DFT results

lanthanum platinum oxide LaPt<sub>2</sub>O<sub>4</sub> (P4<sub>2</sub>/mmc, tetragonal) | DFT (r2SCAN) | crystal density: 9.73 g/cm3 | cohesive energy: 5.54 eV atom⁻¹ | D(E<sub>F</sub>): 0.354 per eV per atom
rubidium platinum fluoride Rb<sub>2</sub>PtF<sub>6</sub> (P-3m1, trigonal), (01-12) slab | DFT (r2SCAN) | surface energy σ: 0.2 J/m^2
Zn4In15GaO4N16 (P1) | r2SCAN+rVV10 | G: 52 GPa | Young's modulus E: 140 GPa
Mg-Al compound MgAl<sub>2</sub> (P4/nmm, tetragonal) | r2SCAN+rVV10 | mean atomic volume: 18 A^3/atom
silver aluminum oxide AgAlO<sub>2</sub> (Pna2<sub>1</sub>, orthorhombic) | HISS | HISS-predicted energy gap: 3.25 eV | calculated E<sub>g</sub>^dir − E<sub>g</sub> (HISS): 0.25 eV; vs measured: band gap = 2.83 eV
MnMgB<sub>24</sub>C<sub>4</sub> (Imm2, orthorhombic) | DFT (r2SCAN) | formation energy from the elements: -0.2 eV atom⁻¹
iridium gallium phosphide Ir<sub>3</sub>Ga<sub>3</sub>P<sub>4</sub> (Im-3m, cubic) | DFT (r2SCAN) | formation energy from the elements: -0.4 eV atom⁻¹
Mg-Pt-Be compound MgPt<sub>2</sub>Be<sub>2</sub> (P4/mbm, tetragonal) | DFT (r2SCAN) | G: 81 GPa | Young's modulus E: 209 GPa
chalcopyrite InLiTe<sub>2</sub> (I-42d, tetragonal) | r2SCAN, of the electrons alone, at long wavelengths | refractive index anisotropy (Δn): 0.079 | refraction index: 2.539
Mo-Re-Os compound MoReOs<sub>6</sub> (P-6m2, hexagonal) | DFT (r2SCAN) | G: 253 GPa | Young's modulus E: 629 GPa
SnAlGa<sub>4</sub>KP<sub>6</sub> (0001) surface (P3m1, trigonal) | DFT (r2SCAN) (remark: may be polar) | surface energy σ: 0.6 J/m^2
sodium nickel silicide Na<sub>6</sub>Ni<sub>3</sub>Si<sub>34</sub> (R-3m, rhombohedral), spin polarisation off | hybrid DFT (HSE06) | calculated VBM–CBM gap: 0.0 eV
sodium carbide NaC<sub>6</sub> (R3m, rhombohedral) | DFT (r2SCAN) | magnetization M: 0.0 μ_B/atom
TiBeSi (P63/mmc) | DFT (r2SCAN) | 300 K resistivity of 8-nm-wide square nanowires calculated with the r²SCAN functional: 29.6 uOhm cm
pyrochlore Sn<sub>2</sub>La<sub>2</sub>O<sub>7</sub> | DFT-PBEsol | largest atomic displacement in the electron polaron: 0.000 Å
Al<sub>2</sub>CaGe<sub>2</sub>As<sub>2</sub> (R-3m, rhombohedral) | r2SCAN+rVV10 | magnetization M: 0.0 μ_B/atom
Ba2HfTe2Se2 (Pbam) | hybrid DFT (HSE06) | calculated direct gap E<sub>g</sub>^dir: 1.44 eV
K2H (P-3m1) | DFT (r2SCAN) | bulk modulus B<sub>0</sub>: 8 GPa
BeRuTcY<sub>2</sub>B<sub>3</sub> (Pc, monoclinic) | DFT (r2SCAN) | G: 111 GPa | Young's modulus E: 276 GPa
ordered K<sub>0.5</sub>Na<sub>0.5</sub>GaSb<sub>4</sub> (Pmn2<sub>1</sub>, orthorhombic), temperature: 300 | Boltzmann equation in PET-MAD, on a structure that the potential relaxed and DFT didn't | direction-averaged lattice thermal conductivity at room temperature from the phonon BTE with a machine-learning interatomic potential: 0.69 W m⁻¹ K⁻¹ | lattice thermal conductivity along the most conductive direction at room temperature from the Boltzmann transport equation with a machine-learned potential: 1.36 W m⁻¹ K⁻¹ | min. principal κ<sub>L</sub> (300 K, BTE, MLIP): 0.34 W m⁻¹ K⁻¹ | max/min LTC anisotropy at room temperature (MLIP-BTE): 4.06 | isotropic average of κ<sub>l</sub> at room temperature in the absence of isotopic disorder (MLFF-based Boltzmann transport calculation): 0.69 W m⁻¹ K⁻¹ | MLIP-BTE average phonon linewidth normalized by frequency at room temperature: 3.57 %
Hf-Zr-Cu-Au compound Hf<sub>3</sub>Zr<sub>3</sub>Cu<sub>2</sub>Au (I4mm, tetragonal), (110) slab | DFT (r2SCAN) | workfunction: 3.9 eV
Ba2CaMg2As2F4 (I4/mmm) | DFT (r2SCAN) | bulk modulus B<sub>0</sub>: 55 GPa
tin niobium sulfide SnNbS<sub>2</sub> (P6<sub>3</sub>/mmc, hexagonal) | Meep, on r2SCAN+rVV10 | dense-line contrast of the mask: 93.9 % | two-pitch best-focus delta of the mask: 7.8 nm
sodium arsenide Na<sub>3</sub>As (Fm-3m, cubic), temperature: 600, bands: hse06, doping: 21 | Boltzmann transport at a constant relaxation time (r2SCAN's bands fitted to HSE06's, with spin-orbit coupling) | power factor S²σ at optimal electron doping at 600 K for a relaxation time of 10 fs: 3.0 μW/(cm K²) | peak thermoelectric power factor (PF) for electrons along the most favorable axis at 600 K with a constant relaxation time of 10 fs: 3.0 μW/(cm K²) | n-type power factor anisotropy at 600 K (best-axis peak over worst-axis value at the same doping): 1.0 | thermoelectric power for 10²¹ holes/cm³ at 600 K assuming a constant relaxation time: 156 uV/K | m*<sub>cond</sub> (p = 10²¹ cm⁻³, T = 600 K): 1.41 m_0 | Fermi surface complexity factor at a hole concentration of 10²¹ cm⁻³ and 600 K: 3.5
SrAs<sub>2</sub>Te<sub>8</sub>Se<sub>2</sub> (C222<sub>1</sub>, orthorhombic) | HSEsol | formation energy from the elements: -0.2 eV atom⁻¹
Sr<sub>2</sub>NaSbS<sub>4</sub> (Cm, monoclinic) | hybrid DFT (HSE06) | calculated VBM–CBM gap: 2.0 eV
CsGeSbS<sub>4</sub> (P2<sub>1</sub>, monoclinic) | r2SCAN+rVV10 | mean atomic volume: 29 A^3/atom
KNa5AlAs3 (C2/m) | hybrid DFT (HSE06) | calculated direct gap E<sub>g</sub>^dir: 1.30 eV
InTi<sub>2</sub>N MAX phase | DFT (r2SCAN) | minimum over directions of the r2SCAN phonon-limited resistivity ρ at room temperature: 32.80 uOhm cm | resistivity anisotropy ρ<sub>max</sub>/ρ<sub>min</sub> (r2SCAN): 1.09 | Ziman resistivity ρ<sub>e</sub>-ph at T = 77 K (r²SCAN): 2.89 uOhm cm | temperature coefficient of resistivity (TCR) due to electron-phonon scattering at room temperature, calculated with r2SCAN: 0.424 % per K | Drude momentum relaxation time at room temperature calculated with r²SCAN: 12.6 fs | ħω_p (r²SCAN): 3.40 eV
Mo<sub>2</sub>SiTeSe<sub>5</sub> (P2, monoclinic) | an independent-particle absorption spectrum (r2SCAN+rVV10, shifted to HSE06's gap) | calculated optical absorption edge minus bandgap: 0.00 eV | refractive-index anisotropy at 589 nm: 1.059 | refractive index n (λ = 589 nm): 3.51
Mg<sub>3</sub>Te<sub>2</sub>I<sub>2</sub> (P-3m1, trigonal) | an independent-particle absorption spectrum (r2SCAN+rVV10, shifted to HSE06's gap) | calculated optical absorption edge minus bandgap: 0.89 eV | refractive-index anisotropy at 589 nm: 0.056 | refractive index n (λ = 589 nm): 2.59
nickel osmium telluride NiOsTe<sub>4</sub> (P2<sub>1</sub>/c, monoclinic) | DFT-PBEsol | magnetization M: 0.0 μ_B/atom